formula  space group  case  method  remark  result  experimental value
AgMg2Ni  P4/mmm  (110)-oriented surface, film 10.8 angstroms in thickness  LDA  doubtful: it includes the strain energy of another functional's geometry  surface energy 1.23 J m-2  -
CsCl-type CoGa  -  Ca_Ga, Ca doping level: 12.5%  r²SCAN  -  N(E) within ~0.4 eV of EF 0.467 states/eV per atom  -
Ga5MnZr  P4/mmm  Zr_Ga^× (11-fold site), 28 atoms per supercell, pure elements as reference  HSE  doubtful: it includes the strain energy of another functional's geometry  formation energy 0.44 eV  -
FePTi  P-62m  Se_P (next to 3 Fe and 6 Ti), on 1 of 9 sublattice sites  HSE  -  N(E) within ~0.4 eV of EF 0.331 states/eV per atom  -
Cu7Nb6  R-3m  (10-11)-oriented surface, film 8.4 angstroms in thickness  r²SCAN  -  mean distance to the closest neighbouring atom 2.528 Å; film thickness t from the outermost nuclear positions 7.614 Å; minimum distance between any two atoms 2.436 Å  -
Sr4Te3  R-3m  (10-11)-oriented surface, film 11.9 angstroms in thickness  N12-SX  -  theoretical band gap 0.00 eV  -
magnesium indium oxide  Imma  Ge_In (6-fold site), on 1 of 8 sublattice sites  OFR2  doubtful: it includes the strain energy of another functional's geometry  substitutional energy 0.58 eV  -
beta-Mn-type Co2Mo3N  -  Va_N^×, 24-atom simulation cell  r²SCAN  -  mean radial shift ⟨Δr⟩ of the defect's first neighbours (negative if inward) -0.087 Å; largest displacement magnitude among host-lattice atoms 0.138 Å  -
In5NP4  R3m  -  r²SCAN  -  atomic volume 23.6 Å^3/atom  -
V4PdAu3Ni16  P-43m  -  PET-OMat-S (machine-learned potential)  -  transverse sound velocity vt of the polycrystalline aggregate 2.978 km/s; Debye temperature from elastic constants 429.9 K  -
Fe2MnNi2Pt  P4mm  (110)-oriented surface, film 5.6 angstroms in thickness  N12  not the ground state; doubtful  spin polarisation of the electronic states near the Fermi level -48.29 %  -
A15 Cr3Ge  -  Pb_Cr, on 1 of 24 sublattice sites  N12  doubtful: it includes the strain energy of another functional's geometry  substitutional energy 5.09 eV  -
Al4GaNP4  Imm2  -  GGA-PBEsol  -  effective mass of electrons 0.19 m_e  -
CHf2N  I41/amd  (101)-oriented surface, film 8.1 angstroms in thickness  r²SCAN  -  electron work function 2.29 eV  -
NV2Zn  R-3m  (11-20)-oriented surface, film 5.7 angstroms in thickness  PBEsol+DMFT  -  largest paramagnetic-state d-shell local moment at long times 0.511 μ_B; largest unscreened (instantaneous) d-shell local moment 1.956 μ_B; m*/m_band 1.414  -
Ba2CrF6  Cmce  -  PBEsol+U  -  largest local spin magnetic moment μ_spin 3.734 μ_B  -
Al2Cu2Pt  P3m1  -  GGA-PBEsol  -  N(E) within ~0.4 eV of EF 0.333 states/eV per atom  -
CdHgSSe  Pm  Bi_Cd (site 1 of 2), on 1 of 8 sublattice sites  SG4  doubtful: it includes the strain energy of another functional's geometry  substitutional energy 1.58 eV  -
Au3Ga4IrLa2  P-4m2  Au_Ga^× (site 2 of 3), 30 atoms per supercell, pure elements as reference  GGA-PBEsol  -  formation energy 0.65 eV  -
CoPdSb2  P-3m1  -  PET-OMat-S (machine-learned potential)  -  K0 115 GPa  -
Ge4Pd2Pt  R-3m  -  PET-MAD-S 1.6 (machine-learned potential)  -  stiffness matrix element C44 35.51 GPa; ν (Hill average) 0.368; longitudinal sound velocity vl (polycrystalline) 4.045 km/s; transverse sound velocity vt of the polycrystalline aggregate 1.851 km/s; Debye temperature from elastic constants 239.1 K  -
AgCl4Cs2Li  P4mm  -  N12  -  reflectance R at λ = 589 nm 7.688 %; refractive index at 589 nm 1.767; k at 589 nm 0.000; refractive index at 193 nm 2.247; k at 193 nm 0.271  -
β-lead(IV) oxide  P42/mnm  Mg_Pb, Mg doping level: 12.5%  GGA-PBEsol  -  net spin magnetisation per cell 1.986 μ_B; largest local spin magnetic moment μ_spin 0.256 μ_B  -
2H-NbSe2  P63/mmc  S substituting for Se, 1 in 16  revTPSS  doubtful: the cells may differ in a second way, such as a distortion that only some of them made, so their differences needn't come from the stated change  N(E) within ~0.4 eV of EF 0.677 states/eV per atom  -
CdZn5Te6  P-4m2  Li substituting for Zn (site 3 of 3), 1 in 10  TM  -  theoretical widest DOS gap near the Fermi level EF 1.413 eV; theoretical E_gap (HOMO-LUMO) 0.000 eV  -
BaCo2Ge2  I4/mmm  (100)-oriented surface, film 7.9 angstroms in thickness  HSE  -  N(E) within ~0.2 eV of EF 0.310 states/eV per atom  -
cobalt carbodiimide  P63/mmc  Va_N^×, 32 atoms per supercell, pure elements as reference  r²SCAN  -  formation energy 0.11 eV  -
hafnium dioxide  C2/m  -  GGA-PBEsol  -  atomic volume 14.2 Å^3/atom  HfO2 (P21/c): volume 11.53 Å³/atom (diffraction)
IrLaRhSb2  P4/nmm  (100)-oriented surface, film 4.6 angstroms in thickness  r²SCAN  -  theoretical band gap 0.00 eV  -
O5TaV  Pnma  Ru_V, on 1 of 4 sublattice sites  HSE  -  theoretical E_gap (HOMO-LUMO) 1.372 eV; net spin magnetisation per cell 1 μ_B; largest local spin magnetic moment μ_spin 0.472 μ_B  -
Sc3Sb2Te  C2/m  -  HSE  -  theoretical band gap 0.00 eV  -
CoNiPdSi6  P3m1  -  HSE  doubtful  N(E) within ~0.4 eV of EF 0.151 states/eV per atom  -